DFT results

We ran LAK on the lanthanum iron cobalt oxide La2FeCoO6 in C2/c and found that its max. atomic spin moment m_s is 4.046 μB. When Ga7P6As in R3m (+2.25% [0001]/[1-100] shear strain) is calculated with PBE (remark: doubtful), the m_e* is 0.09 m_e. In the lab, AlH3 (Pnnm) shows a volume of 9.52 Å³/atom (293 K, diffraction). We ran LDA on aluminum hydride in R-3c and found that its cell volume per atom is 7.7 Å³/atom. When L10 NiFe in P4/mmm ((001)-plane biaxial strain: +1%, cell clamped out of plane) is calculated with PET-OMat-S (machine-learned potential) (remark: without LO-TO splitting), the maximum zone-center phonon frequency (no LO-TO splitting) is 272 cm⁻¹. As measured, InAs (F-43m) has a highest zone-centre phonon of 217.4 cm⁻¹ (zincblende, 300 K, polarized micro-Raman). When zinc-blende InAs in F-43m is calculated with SCAN (remark: without LO-TO splitting), the maximum zone-center phonon frequency (no LO-TO splitting) is 212 cm⁻¹. In experiments on YTaO4 (phase not stated) at ambient pressure, the optical gap is 5.0 eV (luminescence excitation spectrum). When yttrium tantalate in P-4m2 (pressurized to 3 GPa) is calculated with PBEsol, the calculated E_g is 2.28 eV. We ran LDA on CSi9 in I-4 (+1.5% shear strain between [100] and [001]) and found that its calculated E_g is 0.69 eV. We ran PBE on shandite-type Rh3Pb2Se2 and found that its electronic DOS in a window of about ±0.2 eV centered on the Fermi energy is 0.478 states/eV per atom. We ran PBEsol on the vanadium tungsten carbide VWC2 in Pmm2 (-3% isotropic strain within the (001) plane) and found that its cell volume per atom is 9.3 Å³/atom. We ran PET-OMat-S (machine-learned potential) on Ca3Ag3P2As in P-6 (uniaxial strain ε = -1% along [1-100]) and found that its ΔE vs. the undeformed cell is 0.587 meV/atom and its uniaxial tensile stress (negative in compression) is -0.929 GPa. Experimentally, unstrained Sb (R-3m) has a volume of 29.99 Å³/atom (78 K, diffraction). We ran PBE on rhombohedral antimony in R-3m (+1% isotropic strain within the (0001) plane) and found that its cell volume per atom is 32.7 Å³/atom. We ran MACE-MPA-0 (machine-learned potential) on the lutetium yttrium oxide LuYO3 in P3m1 and found that its bulk modulus B is 155 GPa. When intermetallic MgAl3 in Cmmm is calculated with PBE, the cell volume per atom is 17.9 Å³/atom. When a 2D slab of MoSSe (+3% equibiaxial in-plane strain) is calculated with HSE06@PBE (remark: doubtful), the valence band maximum below the vacuum level is 5.46 eV. When Sb2SeTe2 (R-3m) is measured, the volume is 30.32 Å³/atom (302 K, diffraction). When tetradymite-type Sb2SeTe2 in R-3m is calculated with rVV10, the cell volume per atom is 32.1 Å³/atom. When the niobium ruthenium iridium oxide NbRu2IrO8 in Imm2 (pressurized to 10 GPa) is calculated with PBE, the electronic DOS in a window of about ±0.4 eV centered on the Fermi energy is 0.470 states/eV per atom.